Computed values

hybrid DFT (HSE06) predicts that TiNi4P2 [P42/mnm] has a theoretical energy gap of 0.00 eV. r2SCAN+rVV10 gives the (100) surface of Ti2RuSi2 [P4/mbm] (12.3 Å film) a theoretical energy gap of 0.00 eV. DFT-PBEsol gives the (110) surface plane of MgSc3Fe2 [P4/mmm] (thickness t = 4.4 Å) a theoretical energy gap of 0.00 eV. HISS+SOC gives InGaSeTe [P63mc] a theoretical energy gap of 1.56 eV. DFT (r2SCAN) predicts that the (010) surface of Sr2Ag2In [C2/c] (9.1 Å film) has a theoretical energy gap of 0.00 eV. HISS predicts that LiAgPbMnCl6 [R3] has a theoretical energy gap of 4.88 eV. HISS predicts that the (100) surface plane of Ti2PtNi2 [P4/mbm] (thickness t = 10.1 Å) has a theoretical energy gap of 0.00 eV. HSE06+D3 predicts that a 2D slab of γ′-GaSe [R-3m] (1L) has a theoretical energy gap of 2.78 eV. When GaSe (monolayer, P-6m2) is measured, the band gap is 3.5 eV (monolayer, film, scanning tunnelling spectroscopy). hybrid DFT (HSE06) gives RbNa2ReO4 [I-4] a theoretical energy gap of 3.23 eV. HSE12s+SOC gives the (010) surface plane of Au3GaSn [P21/m] (thickness t = 4.2 Å) a theoretical energy gap of 0.00 eV. rSCAN predicts that Ga2SeS [R3m] has a theoretical energy gap of 1.65 eV. DFT-PBEsol predicts that a (110)-cut slab of ZrAg4 (~14 Å thick ({210} of the parent cubic lattice), outermost Ag replaced by Au) has a theoretical energy gap of 0.00 eV. hybrid DFT (HSE06) predicts that the (10-10) surface plane of SrNiCu2 [R-3m] (thickness t = 7.1 Å) has a theoretical energy gap of 0.00 eV. hybrid DFT (HSE06) predicts that MgHg2Te3 [Cc] has a theoretical energy gap of 1.00 eV. hybrid DFT (HSE06) predicts that HfMoN2 [Pnma] has a theoretical energy gap of 0.00 eV. r2SCAN+rVV10 gives the (010) surface plane of PbBrI [Pnma] (thickness t = 11.2 Å) a theoretical energy gap of 2.99 eV. hybrid DFT (HSE06) gives a (11-20)-cut slab of PdTe (≈10-Å-thick layer) a theoretical energy gap of 0.00 eV. HSEsol gives a (001)-cut slab of CrAl12 (approximately 8 Å thick, with Si on the outermost Al sites) a theoretical energy gap of 0.00 eV. DFT-PBEsol predicts that the (001) surface of AgZn4 [Immm] (13.6 Å film) has a theoretical energy gap of 0.00 eV. GAM gives YPd3Au4 [Immm] a theoretical energy gap of 0.00 eV. hybrid DFT (HSE06) predicts that CsRbCaH4 [Cmcm] has a theoretical energy gap of 4.22 eV. DFT-PBEsol predicts that Y4P4Te3Se [Cm] has a theoretical energy gap of 0.00 eV. evGW@r2SCAN predicts that Ag2HgSeI2 [Cmc21] has a theoretical energy gap of 2.83 eV. DFT-PBEsol predicts that Rh4Ni3Ge [I4/mmm] has a theoretical energy gap of 0.00 eV.